Simulation summary

crystal & symmetry & method & volume [Å³/atom] & observed \\
\hline
BaSrPtHg & F$\bar{4}$3m & r²SCAN & 29.5 & - \\
X1-Tm$_2$SiO$_5$ & - & B3LYP & 12.6 & volume 12.20 Å³/atom (diffraction) \\
PbMgI$_4$ & C2/m & HSE06+D3 & 36.6 & - \\
CaYSi$_4$N$_7$ & P6$_3$ & r²SCAN & 11.6 & - \\